In experiments on HfSiO4 (I41/amd), the formation enthalpy is -2050.6 kJ/mol (hafnon (zircon structure), 298 K, drop solution calorimetry).
Task: estimate the DFT (LDA) result for zircon-type HfSiO₄ (remark: doubtful: it includes the strain energy of another functional's geometry).
Answer: formation energy -3.64 eV/atom

Q: What does DFT-r2SCAN give for the Ru-Ir-Ag-Cu compound RuIrAgCu (P3m1, trigonal)?
A: The formation energy is 0.19 eV/atom.

Task: estimate the DFT-PBEsol result for BiH₃ (bismuth hydride) (Pm3̄m, cubic).
Answer: formation energy 0.45 eV/atom

Task: estimate the TPSS result for Sc₂GaN₃ (scandium gallium nitride) (I4/mmm, tetragonal) (remark: doubtful: it includes the strain energy of another functional's geometry).
Answer: formation energy -1.33 eV/atom

Task: estimate the DFT-r2SCAN result for ordered Hf₀.₅Zr₀.₅C (I4₁/amd, tetragonal).
Answer: formation energy -1.10 eV/atom

Task: estimate the DFT-PBEsol result for Nowotny–Juza LiZnAs.
Answer: formation energy -0.49 eV/atom

Q: What does DFT-r2SCAN give for MoTaC₂ (molybdenum tantalum carbide) (P3̄m1, trigonal)?
A: The formation energy is -0.14 eV/atom.

Q: What does r²SCAN+rVV10 give for the Ta-Ti-Al compound TaTiAl₆ (Cmmm, orthorhombic) (remark: doubtful: it includes the strain energy of another functional's geometry)?
A: The formation energy is -0.41 eV/atom.

As measured, ScAl3 (Pm-3m) has a formation enthalpy of -174 kJ/mol, or -0.451 eV/atom (L12 ordered cubic, 300 K).
Q: What does DFT-PBE give for L12 ScAl₃?
A: The formation energy is -0.46 eV/atom.

In experiments on GeTe (R3m), the formation enthalpy is -7.8 kcal/mol (298 K).
Task: estimate the SevenNet-l3i5 (machine-learned potential) result for α-GeTe.
Answer: formation energy -0.10 eV/atom

Q: What does DFT-PBE give for ordered InSb₀.₂₅As₀.₇₅ (P4̄3m, cubic)?
A: The formation energy is -0.20 eV/atom.

Task: estimate the SCAN result for La₄Bi₃Sb (lanthanum bismuth antimonide) (Pm3̄m, cubic) (remark: doubtful: it includes the strain energy of another functional's geometry).
Answer: formation energy -1.30 eV/atom